DFT results

hexagonal Ti2Ga (P6_3/mmc), -4.5% (0001) biaxial strain, out-of-plane dimension fixed by PBEsol => density of states within about 0.2 eV of the Fermi level 0.939 states/eV per atom, Drude plasma energy (mean over directions) 3.786 eV, Drude plasma energy (in the basal plane) 3.319 eV, Drude plasma energy (along c) 4.581 eV, resistivity times mean free path, ρλ (mean over directions) 10.35 10⁻¹⁶ Ω m², resistivity times mean free path, ρλ (in the basal plane) 12.72 10⁻¹⁶ Ω m²
hexagonal rhenium diboride, P = 12 GPa by revPBE => density of states within about 0.2 eV of the Fermi level 0.206 states/eV per atom
cubic Ni3CdN (Pm-3m) by PBEsol => density of states within about 0.2 eV of the Fermi level 0.643 states/eV per atom, Drude plasma energy (mean over directions) 3.399 eV, resistivity times mean free path, ρλ (mean over directions) 13.87 10⁻¹⁶ Ω m²
SbAuPdSn (P3m1) by r2SCAN => density of states within about 0.2 eV of the Fermi level 0.379 states/eV per atom, mean Fermi velocity 8.971 10⁵ m/s, shear modulus (Hill average) 28.98 GPa, Young's modulus (Hill average) 79.26 GPa, elastic constant C11 132.6 GPa, elastic constant C12 90.41 GPa
tetragonal tin arsenide (SnAs) (I4mm), cell parameters taken from SnP by LDA => density of states within about 0.2 eV of the Fermi level 0.217 states/eV per atom, mean Fermi velocity 15.49 10⁵ m/s
LiPt (P-6m2) by PBE (remark: doubtful) => density of states within about 0.2 eV of the Fermi level 0.298 states/eV per atom
TiTaNbC3 (I4mm) by RPBE => density of states within about 0.2 eV of the Fermi level 0.325 states/eV per atom
tetragonal AgMo (P4/nmm) by r2SCAN => density of states within about 0.2 eV of the Fermi level 0.755 states/eV per atom, mean Fermi velocity 4.204 10⁵ m/s
hexagonal tungsten mononitride (WN) (P6_3/mmc) by vdW-DF => density of states within about 0.2 eV of the Fermi level 0.747 states/eV per atom, mean Fermi velocity 3.825 10⁵ m/s
orthorhombic VWSi4 (Cmmm), cell parameters taken from TaWSi4 by PBE => density of states within about 0.2 eV of the Fermi level 0.343 states/eV per atom
WC-type tantalum carbide (P-6m2) by PBE => density of states within about 0.2 eV of the Fermi level 0.835 states/eV per atom, mean Fermi velocity 3.637 10⁵ m/s
rocksalt scandium monosulfide by r2SCAN => density of states within about 0.2 eV of the Fermi level 0.518 states/eV per atom, mean Fermi velocity 7.482 10⁵ m/s
epsilon-dititanium nitride (P4_2/mnm), uniaxial [110] strain of +2.4% by PBE => density of states within about 0.2 eV of the Fermi level 0.487 states/eV per atom
Pd (Fm-3m), +1.12% shear strain between [110] and [001] by PBE => density of states within about 0.2 eV of the Fermi level 2.102 states/eV per atom, mean Fermi velocity 2.937 10⁵ m/s, Drude plasma energy (mean over directions) 7.447 eV, resistivity times mean free path, ρλ (mean over directions) 4.111 10⁻¹⁶ Ω m² [experiment: unstrained Pd (Fm-3m): plasma energy 5.67 eV (from infrared Drude fit, optical)]
WTaCSi (Pmm2) by PBEsol => density of states within about 0.2 eV of the Fermi level 0.410 states/eV per atom, mean Fermi velocity 4.132 10⁵ m/s, shear modulus (Hill average) 97.43 GPa, Young's modulus (Hill average) 258.2 GPa, Drude plasma energy (mean over directions) 4.268 eV, resistivity times mean free path, ρλ (mean over directions) 14.65 10⁻¹⁶ Ω m²
hexagonal ZrTiN2 (P-6m2) by r2SCAN => density of states within about 0.2 eV of the Fermi level 0.273 states/eV per atom, mean Fermi velocity 5.251 10⁵ m/s, Drude plasma energy (mean over directions) 4.390 eV, Drude plasma energy (in the basal plane) 3.424 eV, Drude plasma energy (along c) 5.864 eV, resistivity times mean free path, ρλ (mean over directions) 14.37 10⁻¹⁶ Ω m²
rhombohedral Ga2PSb (R-3m), cell parameters taken from In2PSb by r2SCAN => density of states within about 0.2 eV of the Fermi level 0.515 states/eV per atom, mean Fermi velocity 7.825 10⁵ m/s, Drude plasma energy (mean over directions) 6.502 eV, Drude plasma energy (in the basal plane) 6.691 eV, Drude plasma energy (along c) 6.106 eV, resistivity times mean free path, ρλ (mean over directions) 11.01 10⁻¹⁶ Ω m²
WC-type niobium nitride by PBE+rVV10L => density of states within about 0.2 eV of the Fermi level 0.112 states/eV per atom, Drude plasma energy (mean over directions) 1.542 eV, Drude plasma energy (in the basal plane) 1.629 eV, resistivity times mean free path, ρλ (mean over directions) 63.26 10⁻¹⁶ Ω m², resistivity times mean free path, ρλ (in the basal plane) 57.13 10⁻¹⁶ Ω m², resistivity times mean free path, ρλ (along c) 80.52 10⁻¹⁶ Ω m² [experiment: NbN (Fm-3m): plasma energy 7.17 eV (film, 295 K, Drude-Lorentz fit to published optical spectra), plasma energy 10.6 eV (film, ellipsometry)]
tetragonal CuAl4 (I4/m) by r2SCAN => density of states within about 0.2 eV of the Fermi level 0.336 states/eV per atom, Drude plasma energy (mean over directions) 9.960 eV, Drude plasma energy (in the basal plane) 9.566 eV, Drude plasma energy (along c) 10.71 eV, resistivity times mean free path, ρλ (mean over directions) 6.891 10⁻¹⁶ Ω m², resistivity times mean free path, ρλ (in the basal plane) 7.523 10⁻¹⁶ Ω m²
trigonal Pt2Al3 (P-3m1) by r2SCAN => density of states within about 0.2 eV of the Fermi level 0.164 states/eV per atom, Drude plasma energy (mean over directions) 5.532 eV, Drude plasma energy (in the basal plane) 6.042 eV, Drude plasma energy (along c) 4.336 eV, resistivity times mean free path, ρλ (mean over directions) 17.33 10⁻¹⁶ Ω m², resistivity times mean free path, ρλ (in the basal plane) 14.51 10⁻¹⁶ Ω m²
tetragonal RhNiAg2 (P4/mmm) by PBEsol => density of states within about 0.2 eV of the Fermi level 1.362 states/eV per atom, mean Fermi velocity 2.692 10⁵ m/s, spin polarisation near the Fermi level -49.87 %, shear modulus (Hill average) 57.80 GPa, Young's modulus (Hill average) 155.9 GPa, elastic constant C11 275.5 GPa
InGaAsSb (P4mm) by optB88-vdW => density of states within about 0.2 eV of the Fermi level 0.386 states/eV per atom, mean Fermi velocity 7.562 10⁵ m/s
Ag (Fm-3m) by PBEsol => density of states within about 0.2 eV of the Fermi level 0.263 states/eV per atom, mean Fermi velocity 14.21 10⁵ m/s, shear modulus (Hill average) 35.14 GPa, Young's modulus (Hill average) 95.95 GPa, elastic constant C11 143.4 GPa, elastic constant C12 106.1 GPa [experiment: shear modulus 29 GPa (fcc), Young's modulus 76 GPa (fcc), C11 124 GPa (fcc, 298 K), C12 94 GPa (single crystal, 300 K)]
trigonal Ni2Ga3 (P-3m1), (0001) biaxial strain, ε = +2% by r2SCAN => density of states within about 0.2 eV of the Fermi level 0.275 states/eV per atom, Drude plasma energy (mean over directions) 5.407 eV, Drude plasma energy (in the basal plane) 5.794 eV, Drude plasma energy (along c) 4.536 eV, resistivity times mean free path, ρλ (mean over directions) 13.69 10⁻¹⁶ Ω m², resistivity times mean free path, ρλ (in the basal plane) 12.02 10⁻¹⁶ Ω m²